First-principles data

PtSn3P2 [P1], -2.4% biaxial strain in the (001) plane
functional: GGA-PBEsol
lattice parameter along the a axis: 5.265 Å
b-axis length: 5.898 Å
length of lattice vector c: 9.077 Å
theoretical density: 7.699 g/cm^3
mean distance to the closest neighbouring atom: 2.472 Å
smallest first-neighbour distance of tin: 2.507 Å

rhombohedral BeF6Pd [R-3], -2.4% biaxial strain in the (0001) plane
functional: GGA-PBE
lattice parameter along the a axis: 4.699 Å
length of lattice vector c: 12.93 Å
theoretical density: 4.625 g/cm^3
mean distance to the closest neighbouring atom: 1.786 Å
smallest first-neighbour distance of beryllium: 1.763 Å
first-shell Be bond distance (max.): 1.763 Å

CdPb5O6, sheet, +0.5% uniaxial strain in its plane, at right angles to a shortest lattice vector
functional: GGA-PBEsol
lattice parameter along the a axis: 4.242 Å
b-axis length: 11.54 Å
mean distance to the closest neighbouring atom: 2.250 Å
thickness t measured between outermost atomic centres: 2.494 Å
smallest first-neighbour distance of lead: 2.274 Å
first-shell Pb bond distance (max.): 2.370 Å

orthorhombic GaN6Sc5 [Amm2], -0.5% biaxial strain in the (001) plane
functional: r²SCAN
lattice parameter along the a axis: 4.474 Å
b-axis length: 3.624 Å
length of lattice vector c: 19.28 Å
theoretical density: 4.021 g/cm^3
mean distance to the closest neighbouring atom: 2.094 Å
smallest first-neighbour distance of scandium: 2.066 Å

Cu4ClI3 [Cm], at 0.5 GPa
functional: GGA-PBEsol
lattice parameter along the a axis: 15.16 Å
b-axis length: 4.114 Å
length of lattice vector c: 7.046 Å
theoretical density: 5.703 g/cm^3
mean distance to the closest neighbouring atom: 2.443 Å

Ge2Bi2SeTe4 [Cm], +2% biaxial strain in the (001) plane
functional: GGA-PBEsol
lattice parameter along the a axis: 13.71 Å
b-axis length: 6.162 Å
length of lattice vector c: 9.425 Å
theoretical density: 6.783 g/cm^3
mean distance to the closest neighbouring atom: 2.826 Å
smallest first-neighbour distance of selenium: 2.819 Å

monoclinic GeSi11 [C2]
functional: r²SCAN
lattice parameter along the a axis: 12.20 Å
b-axis length: 5.456 Å
length of lattice vector c: 7.718 Å
theoretical density: 2.600 g/cm^3
mean distance to the closest neighbouring atom: 2.357 Å
conventional unit cell angle β: 108.4 °

tetragonal Co2MgTi2 [P4/mbm]
functional: GGA-PBE
lattice parameter along the a axis: 7.115 Å
length of lattice vector c: 2.871 Å

CoWP [Pnma], +2% uniaxial strain along [010]
functional: GGA-PBEsol
lattice parameter along the a axis: 5.686 Å
b-axis length: 3.785 Å
length of lattice vector c: 6.663 Å
theoretical density: 12.68 g/cm^3
mean distance to the closest neighbouring atom: 2.225 Å
smallest first-neighbour distance of cobalt: 2.157 Å

trigonal AlInN2 [P3m1]
functional: GGA-PBEsol
lattice parameter along the a axis: 3.318 Å
length of lattice vector c: 16.25 Å
theoretical density: 5.459 g/cm^3
mean distance to the closest neighbouring atom: 1.978 Å
smallest first-neighbour distance of aluminum: 1.874 Å
first-shell Al bond distance (max.): 1.989 Å

NiAs-type PdSb, started as P63/mmc
functional: GGA-PBE
lattice parameter along the a axis: 4.137 Å
length of lattice vector c: 5.691 Å
theoretical density: 8.983 g/cm^3
mean distance to the closest neighbouring atom: 2.780 Å
min. NN distance for Pd: 2.780 Å
lab value: a = 4.078, c = 5.591 Å (NiAs type), density = 9.41 g/cm³ (sudburyite, calculated from X-ray cell)

olivine FeLiO4P, -0.5% biaxial strain in the (001) plane
functional: GGA-PBEsol
lattice parameter along the a axis: 10.18 Å
b-axis length: 5.935 Å
length of lattice vector c: 4.695 Å
theoretical density: 3.694 g/cm^3
mean distance to the closest neighbouring atom: 1.693 Å
smallest first-neighbour distance of lithium: 2.071 Å
lab value: FeLiO4P (Pnma): a = 10.336, b = 6.006, c = 4.693 Å (293 K, diffraction, on the paper's own axes); unstrained FeLiO4P (triphylite, Pnma): density = 3.595 g/cm³ (X-ray cell)

tetragonal Ba2O6TiZr [P4/mmm], -0.75% biaxial strain in the (001) plane
functional: GGA-PBE
lattice parameter along the a axis: 5.777 Å
length of lattice vector c: 4.170 Å
theoretical density: 6.082 g/cm^3
mean distance to the closest neighbouring atom: 2.195 Å
smallest first-neighbour distance of zirconium: 2.085 Å
first-shell Zr bond distance (max.): 2.102 Å

cubic Rb [Im-3m]
functional: GGA-PBEsol
lattice parameter along the a axis: 5.573 Å
theoretical density: 1.640 g/cm^3
mean distance to the closest neighbouring atom: 4.826 Å
lab value: a = 5.63 Å (bcc), density = 1.53 g/cm³ (at STP)

tetragonal O6Sr2TiZr [I4/m]
functional: GGA-PBEsol
lattice parameter along the a axis: 5.618 Å
length of lattice vector c: 8.085 Å
theoretical density: 5.340 g/cm^3
mean distance to the closest neighbouring atom: 2.099 Å
smallest first-neighbour distance of strontium: 2.594 Å
first-shell Sr bond distance (max.): 3.099 Å

rhombohedral Co3Ta [R-3m], +1.5% uniaxial strain along [0001]
functional: GGA-PBE
lattice parameter along the a axis: 5.136 Å
length of lattice vector c: 19.02 Å
theoretical density: 12.30 g/cm^3
mean distance to the closest neighbouring atom: 2.494 Å
smallest first-neighbour distance of cobalt: 2.432 Å
first-shell Co bond distance (max.): 2.705 Å
lab value: unstrained Co3Ta (α, Cu3Au type, Pm-3m): density = 12.25 g/cm³ (X-ray density, metastable phase, X-ray diffraction); unstrained Co3Ta (R-3m): a = 5.186, c = 18.87 Å (diffraction)

monoclinic Mo2Re2S5Se3 [Cm]
functional: PBE+D3(BJ)
lattice parameter along the a axis: 25.31 Å
b-axis length: 3.156 Å
length of lattice vector c: 5.498 Å
theoretical density: 7.434 g/cm^3
mean distance to the closest neighbouring atom: 2.422 Å
conventional unit cell angle β: 102.0 °

orthorhombic HfO4Ti [P21212]
functional: GGA-PBE
lattice parameter along the a axis: 4.732 Å
b-axis length: 5.114 Å
length of lattice vector c: 5.677 Å
theoretical density: 7.018 g/cm^3
mean distance to the closest neighbouring atom: 1.965 Å
smallest first-neighbour distance of oxygen: 1.907 Å
lab value: HfO4Ti (Pbcn): density = 7.21 g/cm³

orthorhombic CuS2Zn [Pmc21]
functional: GGA-PBE
lattice parameter along the a axis: 3.730 Å
b-axis length: 6.508 Å
length of lattice vector c: 6.273 Å
theoretical density: 4.210 g/cm^3
mean distance to the closest neighbouring atom: 2.294 Å

trigonal C2NbSi [P-3m1]
functional: GGA-PBEsol
lattice parameter along the a axis: 3.478 Å
length of lattice vector c: 8.843 Å
theoretical density: 5.200 g/cm^3
mean distance to the closest neighbouring atom: 2.011 Å

orthorhombic Mn3Rh4Si3 [Cmc21]
functional: GGA-PBE
lattice parameter along the a axis: 8.183 Å
b-axis length: 14.14 Å
length of lattice vector c: 4.819 Å

TaNb2WCo8 [R3m], no spin
functional: GGA-PBE
lattice parameter along the a axis: 4.731 Å
length of lattice vector c: 23.20 Å
theoretical density: 11.32 g/cm^3
mean distance to the closest neighbouring atom: 2.484 Å

HfZr2Ti2N5 [I4/mmm], +1.2% biaxial strain in the (110) plane
functional: GGA-PBE
lattice parameter along the a axis: 3.169 Å
length of lattice vector c: 22.67 Å
theoretical density: 7.685 g/cm^3
mean distance to the closest neighbouring atom: 2.219 Å
smallest first-neighbour distance of titanium: 2.223 Å
first-shell Ti bond distance (max.): 2.262 Å

orthorhombic Al3CoCuRu [Amm2], -2.4% uniaxial strain along [100]
functional: GGA-PBE
lattice parameter along the a axis: 2.934 Å
b-axis length: 4.170 Å
length of lattice vector c: 12.59 Å
theoretical density: 6.566 g/cm^3
mean distance to the closest neighbouring atom: 2.516 Å
smallest first-neighbour distance of copper: 2.550 Å